Within HSEsol, 6H-perovskite Ba3ZnSb2O9 (remark: of the electrons alone, at long wavelengths) is found to have a refraction index of 1.95 and a birefringence Δn of 0.0289.

Co2MnGe in Fm-3m was studied in MS2, where its volume equals 11.4 Å³ per atom.

Within r²SCAN, Ni2ZrSn in Fm-3m is found to have an a-axis lattice constant of 6.264 Å. Experimentally, Ni2ZrSn (Fm-3m) has a = 6.266 Å (diffraction).

Within BLYP, KAg2SbS4 in I-42m (remark: it relaxed far from the starting structure) is found to have an a-axis lattice constant of 6.808 Å and a lattice parameter c of 10.028 Å. In the lab, KAg2SbS4 (I-42m) shows a = 6.886, c = 8.438 Å (crystal structure determination).

YCo3B2 in P6/mmm, hexagonal was studied in revPBE+D3, where its volume equals 10.5 Å³ per atom. In the lab, it shows a volume of 11.18 Å³/atom (diffraction).

zinc-blende cadmium telluride in F-43m, cubic was studied in rVV10 (remark: without LO-TO splitting), where its ω_max(Γ) equals 133 cm⁻¹. When it is measured, the highest zone-centre phonon is 141 cm⁻¹ (Raman scattering).

Within revTPSS, fluorite-type strontium chloride in Fm-3m, cubic is found to have a ΔHf of -2.59 eV atom⁻¹. When it is measured, the formation enthalpy is -828.4 kJ/mol (298 K).

hexagonal diiron phosphide was studied in vdW-DF3-opt2, where its a-axis lattice constant equals 5.693 Å and its lattice parameter c equals 3.452 Å. In experiments on it, a = 5.864, c = 3.456 Å (Fe2P type).

nickel oxide in Fm-3m, cubic was studied in revTPSS, where its ωTO(Γ) equals 389 cm⁻¹. Experiment gives NiO (Fm-3m) a zone-centre TO phonon of 401 cm⁻¹ (298 K, infrared absorption).

lithium iodate in P6_3, hexagonal was studied in GGA-PBE, where its computed bandgap equals 3.68 eV. Experiment gives it an optical gap of 4.0 eV (single crystal, approximate one-photon absorption edge).

Hg3Se2Br2 in C2/m, monoclinic (after r2SCAN+rVV10 structural relaxation) was studied in G0W0 and the Wannier-Mott model, for the lowest exciton, which may be dark or indirect (remark: estimated for the indirect exciton, with the direct one at 2.75 eV, and with the binding by the Wannier–Mott model), where its computed Eg,opt equals 2.62 eV. Measurements on it find a band gap of 2.22 eV (direct).

Within HSEsol, C1b MnPtSn is found to have a ΔHf of -0.64 eV atom⁻¹.

cesium tetrachlorocuprate in Pnma, orthorhombic was studied in r2SCAN+D4, where its spin moment of copper equals 0.58 μB.

La3S4 in I-43d, cubic was studied in BEEF-vdW, where its ΔHf equals -2.22 eV atom⁻¹. As measured, it has a formation enthalpy of -401 kcal/mol, or -2.48 eV/atom (298 K).

Within B3LYP, lithium thiogallate in Pna2_1, orthorhombic is found to have an a-axis lattice constant of 6.641 Å, a unit-cell edge length b of 7.944 Å and a lattice parameter c of 6.323 Å. Experimentally, LiGaS2 (Pna21) has a = 6.516, b = 7.864, c = 6.221 Å (powder X-ray diffraction, on the paper's own axes).

bcc molybdenum was studied in vdW-DF2, where its isotropic shear modulus equals 104 GPa, its isotropic Young's modulus equals 269 GPa, its isotropic Poisson ratio ν equals 0.301, its stiffness matrix element C11 equals 400 GPa, its stiffness matrix element C12 equals 139 GPa and its stiffness matrix element C13 equals 139 GPa. Experimentally, it has a shear modulus of 125 GPa (polycrystal, 293 K), a Young's modulus of 324 GPa (bcc), a Poisson's ratio of 0.293 (fiber), a C11 of 460 GPa (bcc, single crystal, 298 K) and a C12 of 176 GPa (bcc).

tetragonal yttrium phosphate was studied in r²SCAN, where its top Γ-point phonon frequency ν_max with the long-range dipole-dipole (LO-TO) correction equals 1181 cm⁻¹.

rock-salt lithium hydride was studied in vdW-DF2, where its computed bandgap equals 3.75 eV.

YCd4O(BO3)3 in Cm was studied in r²SCAN, where its ΔHf equals -2.25 eV atom⁻¹.

rock-salt sodium chloride in Fm-3m, cubic was studied in PET-OMat, Reuss's bound at 300 K, on a structure that the potential relaxed and DFT didn't, where its bulk modulus equals 17 GPa. Experiment gives it a bulk modulus of 24 GPa (rock salt).

Hg7InS6Cl5 in P-1 was studied in B3LYP (remark: it relaxed far from the starting structure), where its ΔHf equals -0.47 eV atom⁻¹.

bromargyrite (silver bromide) was studied in r²SCAN, where its cohesive energy equals 2.55 eV atom⁻¹. In experiments on it, the cohesive energy is 119 kcal/mol (six-coordinate structure).

Within revPBE, baghdadite (Ca3ZrSi2O9) is found to have an ε_inf of 3.25.

Within r2SCAN with independent particles and r2SCAN's gap, at long wavelengths, YAG (YAG) (geometry optimized with r2SCAN) is found to have a refraction index of 1.85 and a birefringence Δn of 0.000. Measurements on it find a refractive index of 1.82 (garnet, cubic, at 1064 nm).